Computed values

| compound | space group | theory | average volume per atom [Å3/atom] | experiment |
|---|---|---|---|---|
| K8Tl3MgTaO3F12 | I4mm, tetragonal | r²SCAN | 17.9 | - |
| Ni2Cu10AgAu11 | P4/mmm, tetragonal | r²SCAN | 14.4 | - |
| Au2InBi2 | P6_3/mmc, hexagonal | r2SCAN+rVV10 | 25.8 | - |
| beryllium sulphide | R3m, rhombohedral | HSE06+D3 | 13.8 | - |
| MgGe2O5 | Cmcm, orthorhombic | HSE06 | 10.5 | - |
| Sr2Ga3Ge | Fmmm | r²SCAN | 25.2 | - |
| InCr6Te8 | P-3m1, trigonal | r²SCAN | 25.6 | - |
| BiAl(AsO3)(BO3) | P2_1, monoclinic | r²SCAN | 14.2 | - |
| CsRh4Pd6Zn4As4 | I4/mmm, tetragonal | r2SCAN+rVV10 | 17.1 | - |
| Fe6SnGe | P-6m2, hexagonal | r²SCAN | 13.2 | - |
| Ir7N2 | P-3m1, trigonal | r2SCAN+rVV10 | 12.8 | - |
| ZnBePN3 | Cc, monoclinic | r²SCAN | 9.0 | - |
| Cu34Ga11Al6 | R3m, rhombohedral | GGA-PBEsol | 12.5 | - |
| Sr8MgFe4WO20 | P4/n | r2SCAN+U | 12.4 | - |
| FeNi2Rh3 | Cmmm, orthorhombic | r²SCAN | 12.7 | - |
| MnO2 | Pnma | r2SCAN+rVV10 | 9.4 | MnO2 (P42/mnm): volume = 9.21 Å³/atom (diffraction) |
| Sr2Mg2ON2 | R-3m, rhombohedral | r²SCAN | 15.1 | - |
| Ba16AcCu7TaTe7O48 | P4/m | r2SCAN+U | 14.1 | - |
| Gd3GaO | Pm-3m | r²SCAN | 21.5 | - |
| AgBi8Sc7(BO3)16 | P1, triclinic | r2SCANh | 11.4 | - |
| BaSi(BO3)2 | R-3c | r²SCAN | 11.0 | - |
| Pd2PtSi | Pnma, orthorhombic | r²SCAN | 14.6 | - |
| Ga3AlTa2Sb2O16 | P1, triclinic | r²SCAN | 10.7 | - |
| MoN2 | P-6m2 | r²SCAN | 9.4 | - |